{"compound": "lutetium yttrium oxide LuYO4", "system": "(010)-oriented slab, ca. 7 Å thick, in the ordered crystal's own setting, outermost Lu sites occupied by Sc", "method": "hybrid DFT (HSE06)", "calculated minimum direct band gap [eV]": 4.141}
{"compound": "SrRh2Sn2 intermetallic", "space_group": "I4/mmm, No. 139", "system": "(100) surface, 8.8 Å thin film", "method": "HISS", "remark": "doubtful: it includes the strain energy of another functional's geometry", "surface energy σ [J m-2]": 1.18}
{"compound": "zirconium titanium tin selenide Zr2TiSn2Se10", "space_group": "C2/m, No. 12", "method": "DFT (r2SCAN)", "calculated minimum direct band gap [eV]": 0.606}
{"compound": "Ti2CoAl intermetallic", "space_group": "I4/mmm, No. 139", "method": "BEEF-vdW", "electronic DOS in a window of about ±0.4 eV centered on the Fermi energy [states/eV per atom]": 1.056, "spin polarization P close to the Fermi level [%]": 6.27, "highest spin moment of any atom [μ_B]": 0.628}
{"compound": "vanadium platinum boride VPtB", "space_group": "Cmcm, No. 63", "method": "hybrid DFT (HSE06)", "electronic DOS in a window of about ±0.2 eV centered on the Fermi energy [states/eV per atom]": 0.479}
{"compound": "zirconium selenide ZrSe2", "space_group": "R-3m, No. 166", "system": "2D sheet, thickness of 2 layers", "method": "r2SCAN+D3(BJ)-ATM", "valence band maximum below the vacuum level [eV]": 5.96, "experiment": "ZrSe2 (P-3m1): ionisation energy 6.12 eV (single crystal, (001) face, photoemission)"}
{"compound": "ordered Sn0.5Si0.5O2", "space_group": "Cmmm, No. 65", "system": "(010) surface, 9.7 Å thin film", "method": "HSE06@PBE", "calculated energy band gap [eV]": 3.19}
{"compound": "K3NbSe2Te2", "space_group": "Fmm2, No. 42", "system": "(110) surface, 20.2 Å thin film", "method": "DFT (r2SCAN)", "electron affinity χ [eV]": 3.77}
{"compound": "sodium silver indium telluride NaAgIn2Te4", "space_group": "I-42m, No. 121", "system": "(100) surface, 16.0 Å thin film", "method": "PBEsol+D3(BJ)", "valence band maximum below the vacuum level [eV]": 4.63}
{"compound": "LaYBi intermetallic", "space_group": "P4/nmm, No. 129", "method": "DFT (PBEsol)", "cell volume per atom [Å³/atom]": 31.4}
{"compound": "SrSiO3", "space_group": "Pm-3m, No. 221", "system": "Hf dopant on a Sr site, substitution level 1/8", "method": "DFT (PBEsol)", "remark": "doubtful", "total magnetic moment per cell [μ_B]": 0.222, "highest spin moment of any atom [μ_B]": 0.012}
{"compound": "Ba2ZnBi2", "space_group": "Cmc21", "method": "MACE-MPA-0 (machine-learned potential)", "formation enthalpy [eV atom⁻¹]": -0.69}
{"compound": "Ir7Rh3 intermetallic", "space_group": "C2/m, No. 12", "system": "(010) surface, 5.7 Å thin film", "method": "hybrid DFT (HSE06)", "electronic DOS in a window of about ±0.2 eV centered on the Fermi energy [states/eV per atom]": 0.947}
{"compound": "strontium lanthanum gold germanide SrLaAuGe", "space_group": "F-43m, No. 216", "system": "neutral La vacancy defect, cell size N_atoms = 32", "method": "DFT (r2SCAN)", "electronic DOS in a window of about ±0.4 eV centered on the Fermi energy [states/eV per atom]": 0.431}
{"compound": "BaMg2Bi2 intermetallic", "space_group": "Fmmm, No. 69", "method": "DFT (PBEsol)", "cell volume per atom [Å³/atom]": 31.4, "experiment": "BaMg2Bi2 (P-3m1): volume 33.63 Å³/atom (diffraction)"}
{"compound": "niobium vanadium boride NbV7B8", "space_group": "C2, No. 5", "method": "PET-OMat-S (machine-learned potential)", "bulk elastic modulus [GPa]": 262}
{"compound": "CaTlTeI", "space_group": "R3m, No. 160", "system": "neutral Te vacancy defect, cell size N_atoms = 28", "method": "DD-RSH-CAM", "remark": "doubtful", "calculated max. energy gap near EF [eV]": 1.722}
{"compound": "Nb2WCu2Al4 intermetallic", "space_group": "Cm, No. 8", "method": "SG4", "remark": "doubtful: the cell and its end members may not have kept one structure", "energy of mixing ΔE_mix (reference states: W3Cu2Al4 and Nb3Cu2Al4, both in space group C2/m) [meV per atom]": -0.968}
{"compound": "Ba2MgAu", "space_group": "R3m", "method": "vdW-DF-C09", "remark": "doubtful: it includes the strain energy of another functional's geometry", "formation enthalpy [eV atom⁻¹]": -0.30}
{"compound": "Hg2AsCl2", "space_group": "C2/m", "system": "neutral As interstitial, 40-atom cell, from the pure elements", "method": "DFT (PBEsol)", "ΔEf [eV]": 1.29}
{"compound": "Ni6InSb", "space_group": "P-6m2", "method": "DFT (PBEsol)", "electronic DOS in a window of about ±0.4 eV centered on the Fermi energy [states/eV per atom]": 0.903}
{"compound": "Mo2GaC MAX phase", "space_group": "P63/mmc, No. 194", "method": "AM05", "electronic DOS in a window of about ±0.4 eV centered on the Fermi energy [states/eV per atom]": 0.586}
{"compound": "FePdNi4", "space_group": "C2/m", "system": "(100) surface, 7.5 Å film", "method": "PBEsol+DMFT", "highest long-lived on-site d-electron moment in the paramagnetic (PM) phase [μ_B]": 2.626, "maximum instantaneous local moment of a d shell [μ_B]": 2.812}
{"compound": "francium cadmium selenide Fr2CdSe2", "space_group": "Ibam, No. 72", "system": "neutral H in an interstitial position, cell size N_atoms = 30", "method": "DFT (PBEsol)", "calculated electronic gap between occupied and empty levels [eV]": 0.600}
{"compound": "CaPt2In intermetallic", "space_group": "P63/mmc, No. 194", "method": "DFT (PBEsol)", "C33 [GPa]": 149.8, "C44 [GPa]": 39.41, "polycrystalline Poisson's ratio ν (Hill average)": 0.339, "longitudinal acoustic velocity (polycrystalline average) [km s⁻¹]": 3.757, "shear sound speed (polycrystalline) [km s⁻¹]": 1.855, "ΘD (elastic) [K]": 228.8}
{"compound": "ordered WSe0.25S0.5Te1.25", "space_group": "Cm, No. 8", "method": "r2SCAN+rVV10", "mean interatomic distance between selenium and its 3 nearest neighbouring atoms [Å]": 2.549, "mean interatomic distance between sulfur and its 3 nearest neighbouring atoms [Å]": 2.423}
{"compound": "ordered CdS0.2Se0.6Te0.2", "space_group": "R3m, No. 160", "method": "hybrid DFT (HSE06)", "calculated minimum direct band gap [eV]": 0.795}
{"compound": "V4ZnC2S", "space_group": "P-6m2, No. 187", "method": "PET-MAD-S 1.6 (machine-learned potential)", "Hill-averaged shear modulus GH [GPa]": 104.0, "polycrystalline Young's modulus (Hill) [GPa]": 253.2, "C11 [GPa]": 292.2, "C12 [GPa]": 69.75, "C13 [GPa]": 99.39, "C33 [GPa]": 224.3}
{"compound": "Mg2SiO4", "space_group": "P-3m1", "system": "Co substituting for Si, 1 in 6", "method": "DFT (PBEsol)", "ΔE_sub [eV]": 7.29}
{"compound": "Ni3Al8 intermetallic", "space_group": "C2/m, No. 12", "method": "DFT (r2SCAN)", "lattice constant a [Å]": 8.442, "cell length b [Å]": 3.714, "unit-cell edge length c [Å]": 9.841}
{"compound": "Ta4CN", "space_group": "C2/m", "system": "neutral Ta vacancy (next to 1 C and 2 N), 36-atom cell, from the pure elements", "method": "DFT (PBEsol)", "ΔEf [eV]": 3.67}
{"compound": "AgCdAlTe3", "space_group": "Cm", "method": "vdW-DF2", "calculated energy band gap [eV]": 0.31}